Computed values

We ran DFT (PBEsol) on Nb$_{2}$VC$_{2}$ (C2/m, monoclinic) and found that its magnetization M is 0.0 μ_B/atom.
When Sn8Ge7TaF48 (Fmmm) is calculated with r2SCAN0 (remark: the magnetic order is undecided), the magnetization M is 0.0 μ_B/atom.
We ran r2SCAN meta-GGA on the (152) surface of V$_{5}$C$_{2}$ (C2/m, monoclinic) and found that its WF is 4.0 eV.
We ran r2SCAN meta-GGA on Cd$_{24}$Zn$_{7}$TiO$_{32}$ (Cm, monoclinic) and found that its ΔH$_{f}$ is -1.4 eV per atom.
We ran r2SCAN meta-GGA on Ga4GeSi3O14 (P1) (no spin) and found that its ΔH$_{f}$ is -2.4 eV per atom.
When the (001) surface of Ti$_{2}$MoPb (P4/mmm, tetragonal) is calculated with r2SCAN+rVV10, the WF is 4.5 eV.
We ran HSE06 hybrid DFT on γ-Mg$_{2}$SiO$_{4}$ and found that its theoretical lowest direct bandgap is 7.00 eV. Measurements on Mg2SiO4 (forsterite, Pnma) find a band gap of 8.4 eV (single crystal).
We ran DFT (PBEsol) on Hf$_{4}$C$_{3}$N (R$\bar{3}$m, rhombohedral) and found that its compression modulus is 255 GPa.
When Y$_{4}$Ti$_{3}$SnO$_{14}$ (R$\bar{3}$m, rhombohedral) is calculated with G0W0 with spin-orbit coupling, the theoretical E$_{g}$ is 5.1 eV.
When Ga$_{2}$AlAsTe$_{3}$ (P222$_{1}$, orthorhombic) is calculated with r2SCAN meta-GGA, the magnetization M is 0.0 μ_B/atom.
We ran r2SCAN+rVV10 on the (010) surface of wurtz-stannite Li$_{2}$CdGeS$_{4}$ and found that its E$_{vac}$ − E$_{VBM}$ is 6.3 eV.
When PdAsS (P213) is calculated with r2SCAN+rVV10, the average volume per atom is 18 Å3/atom. Experiment gives it a volume of 17.56 Å³/atom (diffraction).
When Ca2ZnAs2 (Ibam) is calculated with r2SCAN meta-GGA, the ΔH$_{f}$ is -1.1 eV per atom.
We ran r2SCAN+rVV10 on the (101) surface of chalcopyrite AgInTe$_{2}$ and found that its surface energy γ is 0.4 J m⁻².
We ran r2SCAN, against HSE06's band edges on the O interstitial in HgCdSeS (R3m, rhombohedral) and found that its donor ionization energy ΔE$_{D}$ from the conduction band edge is 0.28 eV and its deepest defect level measured from the nearest band edge is 0.28 eV.
When MnHf$_{15}$O$_{32}$ (P1, triclinic) is calculated with HSE06 hybrid DFT, the theoretical E$_{g}$ is 3.4 eV.